DFT results

Ag$_{3}$Hg$_{4}$ (space group I4/mmm) by DFT (r2SCAN) -> mean atomic volume 20.5 Å^3/atom
BiAlCdTe (space group R3m) by DFT (PBEsol) -> mean atomic volume 32.9 Å^3/atom
Al$_{2}$Bi$_{2}$BaO$_{7}$ (space group R32), under biaxial strain of -1.5% in the (0001) plane by MACE-MPA-0 (machine-learned potential) -> mean atomic volume 18.3 Å^3/atom
Ga$_{2}$STe$_{2}$ (space group Cc) by PET-OMat-S (machine-learned potential) -> mean atomic volume 30.3 Å^3/atom
CuZr$_{2}$H$_{2}$ (space group I4/mmm) by DFT (PBEsol) -> mean atomic volume 12.2 Å^3/atom
CsNa2SbO4 (space group I-42m) by DFT (PBEsol) -> mean atomic volume 18.0 Å^3/atom
ordered Hf$_{0.5}$Ti$_{0.5}$B$_{2}$ (space group P6/mmm), (1,1) superlattice by DFT (PBEsol) -> mean atomic volume 9.1 Å^3/atom
TaMoWC$_{3}$ (space group P$\bar{6}$) by DFT (r2SCAN) -> mean atomic volume 10.7 Å^3/atom
ordered AlSb$_{0.4}$As$_{0.6}$ (space group Cm) by DFT (PBEsol) -> mean atomic volume 25.2 Å^3/atom
AlB4P3As2 (space group R3m), at 1.5 GPa by DFT (PBEsol) -> mean atomic volume 13.8 Å^3/atom
HgAg$_{2}$GeTe$_{4}$ (space group I$\bar{4}$), under biaxial strain of -1.5% in the (001) plane by hybrid DFT (HSE06) -> mean atomic volume 32.1 Å^3/atom
AlCuS$_{2}$ (space group P3m1) by hybrid DFT (HSE06) -> mean atomic volume 18.9 Å^3/atom; vs lab value: AlCuS2 (I-42d): volume 18.57 Å³/atom (diffraction)
CuAuLa$_{2}$ (space group Pm) by DFT (LDA) -> mean atomic volume 24.6 Å^3/atom
chalcopyrite AgAlSe2 (space group I-42d), at 0.5 GPa by DFT (r2SCAN) -> mean atomic volume 24.4 Å^3/atom; vs lab value: AgAlSe2 (I-42d) at ambient pressure: volume 23.83 Å³/atom (diffraction)
TiVGe (space group P-62m) by DFT (PBEsol) -> mean atomic volume 14.7 Å^3/atom
CoRhTa (space group P6$_{3}$/mmc), under biaxial strain of +1.5% in the (0001) plane by hybrid DFT (HSE06) -> mean atomic volume 13.8 Å^3/atom